According to r2SCAN meta-GGA, Sc3Y2Ga2N7 (R3m) (at 12 GPa) has an effective mass of electrons of 0.37 m₀.
At the HSE06 hybrid DFT level, tetragonal SiS2 (I-42d) (at 6 GPa) shows an effective mass of electrons of 0.39 m₀.
According to TASK, Al3B2P5 (I-4m2, no. 119) has an effective mass of electrons of 0.34 m₀.
According to TASK, Ca2BiI (R-3m, no. 166) has an effective mass of electrons of 0.45 m₀.
As measured, GaN (wurtzite, P63mc) has an electron mass of 0.2 m_e. At the mTASK level, GaN (P4_2/mnm, no. 136) shows an effective mass of electrons of 0.19 m₀.
At the r2SCAN meta-GGA level, Mg2YPO6 (R3, no. 146) shows an effective mass of electrons of 1.26 m₀.
At the GLLB-SC level, Mg3Cd3S4Se2 (P3m1, no. 156) (-1.5% isotropic strain within the (0001) plane) shows an effective mass of electrons of 0.23 m₀.
According to MS0, C5H12N2S (P2_1/c, no. 14) (under 2 GPa) (remark: doubtful: the result may have an error that comes from the set-up or the analysis) has an effective mass of electrons of 4.75 m₀.
At the PBEsol+D3 level, BNH5Br (Cmc2_1, no. 36) shows an effective mass of electrons of 0.98 m₀.
According to mBJ, Sr2SbI (R-3m, no. 166) has an effective mass of electrons of 0.48 m₀.
According to DFT-LDA, B1 AlN has an effective mass of electrons of 0.40 m₀.
According to DFT-LDA, C8H10N2O6 (P1, no. 1) (remark: doubtful) has an effective mass of electrons of 4.95 m₀.